Simulation summary

DFT (PBE) gives tetragonal ZrHfPb2O6 (P4/mmm, #123) (at 5 GPa) a mean atomic volume of 14 Å³/atom.
DFT (r2SCAN) predicts that tetragonal VNiNaF6 (P42nm, #102) has a net spin moment of 0.0 μB/atom.
DFT (PBE) gives trigonal Li2F (P-3m1, #164) (ε_[11-20] = +1.6%, uniaxial) a mean atomic volume of 12 Å³/atom.
PET-OMAD-S+D3(BJ) (machine-learned potential) predicts that rhombohedral BiNbLi2O6 (R3, #146) has a VRH shear modulus G of 50.97 GPa, a VRH Young's modulus of 125.7 GPa, a C11 of 189.6 GPa, a C12 of 79.52 GPa, a C13 of 10.60 GPa and a C33 of 147.9 GPa.
MACE-MPA-0 (machine-learned potential) predicts that tetragonal Nb3GeO8 (P4/mmm, #123) has a mean atomic volume of 11 Å³/atom.
As measured, AlGaO3 (alloy, R-3c) has a band gap of 6.45 eV (film, XPS energy-loss onset). SCAN predicts that AlGaO3 (R32) has a calculated energy gap of 4.8 eV.
DFT (PBEsol) predicts that tetragonal KCsHCl (P4mm, #99) (ε_[001] = -1.2%, uniaxial) has an εs of 6.
DFT (PBEsol) gives Pb3HfSn2S9 (Cmmm) (remark: doubtful) a density of electronic states g(E) within roughly 0.4 eV on either side of the Fermi level of 0.282 states/eV per atom.
PET-MAD-S 1.6 (machine-learned potential) gives HfZrNbN3 (P3m1) an enthalpy of formation of -1.7 eV per atom.
GFN1-xTB (tight binding) gives rhombohedral Ti4ZrN5 (R-3m, #166) a mean atomic volume of 9 Å³/atom.
Measurements on AlN (F-43m) find a smallest direct gap of 5.93 eV (film, spectroscopic ellipsometry). GW (G₀W₀@PBE) predicts that AlN (F-43m) (+2.4% uniaxial strain along [111]) has a calculated min. direct gap of 5.299 eV.
GW (G₀W₀@PBE) predicts that trigonal TiHfS4 (P3m1, #156) has a calculated energy gap of 1.3 eV.